{"formula": "ZnSnO3 (zinc tin trioxide)", "sg": "#12", "case": "+3.6% uniaxial strain along [010]", "xc": "DFT (PBEsol)", "atomic volume [Å³ per atom]": 12.4}
{"formula": "SrZrO3 (strontium zirconium oxide)", "sg": "#74", "xc": "DFT (PBE)", "atomic volume [Å³ per atom]": 14.2, "lab value": "SrZrO3 (Pnma): volume = 13.79 Å³/atom (diffraction)"}
{"formula": "GeC", "sg": "R-3m", "case": "at 1.5 GPa", "xc": "PBE+D3", "atomic volume [Å³ per atom]": 15.5}
{"formula": "PtCu6", "sg": "R-3m", "case": "-2% biaxial strain in the (0001) plane", "xc": "EAM (force field)", "atomic volume [Å³ per atom]": 11.8}
{"formula": "As1 Mn4 P3", "sg": "#187", "xc": "DFT (PBE)", "atomic volume [Å³ per atom]": 13.7}
{"formula": "rocksalt cerium monoxide", "case": "-1% biaxial strain in the (111) plane", "xc": "DFT (PBEsol)", "atomic volume [Å³ per atom]": 14.7}
{"formula": "Ge3 Ni4 Si1", "sg": "#6", "case": "+1% uniaxial strain along [010]", "xc": "PET-OMAD-S (machine-learned potential)", "atomic volume [Å³ per atom]": 12.8}
{"formula": "Se (elemental selenium)", "sg": "#12", "xc": "PBE+D3(BJ)", "atomic volume [Å³ per atom]": 22.0, "lab value": "Se (P21/c): volume = 30.13 Å³/atom (diffraction)"}
{"formula": "Cl3 Cs2 I3 Ni2", "sg": "#8", "case": "-0.5% uniaxial strain along [001]", "xc": "CHGNet 0.3.0+D3(BJ) (machine-learned potential)", "remark": "doubtful", "atomic volume [Å³ per atom]": 31.4}
{"formula": "Fe4 Li7 O12 V1", "sg": "#5", "xc": "PBE+U", "atomic volume [Å³ per atom]": 9.0}
{"formula": "3R-molybdenum(IV) sulfide", "sg": "#160", "case": "at 2 GPa", "xc": "PET-MAD-S 1.6+D3(BJ) (machine-learned potential)", "atomic volume [Å³ per atom]": 17.1, "lab value": "MoS2 (R3m) at ambient pressure: volume = 17.61 Å³/atom (diffraction)"}
{"formula": "hcp Mg", "sg": "P63/mmc", "case": "-1.6% biaxial strain in the (11-20) plane", "xc": "PET-OMAD-S (machine-learned potential)", "atomic volume [Å³ per atom]": 22.0, "lab value": "unstrained Mg (P63/mmc): volume = 23.24 Å³/atom (diffraction)"}
{"formula": "ZrN", "sg": "P63/mmc", "xc": "DFT (PBE)", "atomic volume [Å³ per atom]": 12.1, "lab value": "ZrN (Fm-3m): volume = 11.99 Å³/atom (diffraction)"}
{"formula": "Ba2 O6 Ti1 Zr1", "sg": "#99", "case": "started as P4mm", "xc": "rigid-ion Morse (force field)", "remark": "doubtful: this method may have relaxed the cell to another structure than the given one", "atomic volume [Å³ per atom]": 13.8}
{"formula": "In1 Li2 Sb1", "sg": "#123", "case": "+0.8% biaxial strain in the (001) plane", "xc": "SCAN", "remark": "doubtful: the k-mesh, or the interpolation on it, may be too coarse", "atomic volume [Å³ per atom]": 20.0}
{"formula": "Cs2 F6 Ni1 Tl1", "sg": "#225", "case": "at 15 GPa", "xc": "DFT-LDA", "atomic volume [Å³ per atom]": 14.1}
{"formula": "Co2 Ni2 Pt1", "sg": "#160", "case": "-1.2% biaxial strain in the (0001) plane", "xc": "DFT (PBEsol)", "atomic volume [Å³ per atom]": 11.4}
{"formula": "Al1 Ga1 N2", "sg": "#26", "xc": "DFT-LDA", "atomic volume [Å³ per atom]": 10.7}
{"formula": "Ga1 In3 P3 Sb1", "sg": "#6", "xc": "DFT-LDA", "atomic volume [Å³ per atom]": 25.6}
{"formula": "Al2 As3 In1", "sg": "#156", "case": "+0.8% uniaxial strain along [0001]", "xc": "SevenNet-l3i5 (machine-learned potential)", "atomic volume [Å³ per atom]": 25.7}
{"formula": "C3 Si7", "sg": "#44", "case": "at 8 GPa", "xc": "GFN1-xTB (tight binding)", "atomic volume [Å³ per atom]": 14.7}
{"formula": "Al1 In2 P1 Sb2", "sg": "#119", "xc": "DFT-LDA", "atomic volume [Å³ per atom]": 28.8}
{"formula": "Cd1 S2 Zn1", "sg": "#160", "xc": "PBEsol+U", "atomic volume [Å³ per atom]": 22.0}
{"formula": "SnWO5", "sg": "Pmn21", "xc": "PET-OMat-S (machine-learned potential)", "remark": "doubtful", "atomic volume [Å³ per atom]": 14.6}